Computed values

Ru₅Co₃Ni₂ [Cmmm, #65]; revPBE; magnetic moment 0.39 Bohr magnetons per atom
rutile (titanium dioxide), -1.5% (001) biaxial strain; Buckingham (force field); E(ε) − E(0) 6.683 meV/atom; mean biaxial stress (tension positive) -7.202 GPa
niobium dioxide, nanosheet, uniaxial ε = -0.8% along the shortest lattice translation; r²SCAN (remark: doubtful: the cells may differ in a second way, such as a distortion that only some of them made, so their differences needn't come from the stated change); work function 7.06 eV
TaAsCl [R3m], +3.6% shear strain between [1-100] and [0001]; PBE+D3(BJ); density of states within about 0.2 eV of the Fermi energy 0.521 states/eV per atom; mean carrier speed at the Fermi energy 3.727 10⁵ m/s; E(ε) − E(0) 1.117 meV/atom; shear stress σs 0.539 GPa
Mo2SSe3, sheet, +2.25% biaxial strain in its plane; LDA (remark: doubtful); ionization potential (IP) 5.39 eV
Ta₅Co₄P₄ [I4/m, #87]; PBE; enthalpy of formation -0.77 eV/atom
cubic barium zirconate; MACE-MPA-0 (machine-learned potential); modulus of rigidity (Hill average) 85.48 GPa; VRH Young's modulus 215.4 GPa; single-crystal elastic constant C11 285.2 GPa; single-crystal elastic constant C12 81.89 GPa; single-crystal elastic constant C44 76.12 GPa; ν (Hill average) 0.260 [experimental value: shear modulus = 97.2 GPa (polycrystal, 96% dense, 298 K), Young's modulus = 240.5 GPa (polycrystal, 96% dense, 298 K), Poisson's ratio = 0.31]
BN [P-6m2], -1% uniaxial strain along [11-20]; HSE06@PBE; theoretical band-gap energy 5.65 eV [experimental value: unstrained BN (P-6m2): optical gap = 6.04 eV (deep-UV cryogenic micro-photoluminescence of the exciton)]
CoHgAsBr [P3m1]; PBE; enthalpy of formation -0.07 eV/atom
B2 rhodium aluminide; r²SCAN; B0 217 GPa
YSi2NbO8 [I-4m2]; MACE-MPA-0 (machine-learned potential) (remark: without LO-TO splitting); highest optical phonon frequency at Γ 994 1/cm
Mn2SeO5 [C2/m]; PBE+U; magnetic moment 0.00 Bohr magnetons per atom
Pb₂CGe [P3m1, #156]; rev-vdW-DF2; mean atomic volume 24.2 Å³ per atom
Mg₂PI [R3m, #160]; GW (G0W0 from PBE); theoretical lowest direct band-gap energy E_dir 2.157 eV
B2 YRh [Pm3̄m, #221], -1.5% uniaxial deformation along [001]; PBEsol; density of states within about 0.2 eV of the Fermi energy 0.505 states/eV per atom; E(ε) − E(0) 0.150 meV/atom; tension-positive uniaxial stress -0.773 GPa
PbZn₂PSb [P4mm, #99]; LDA; mean atomic volume 23.5 Å³ per atom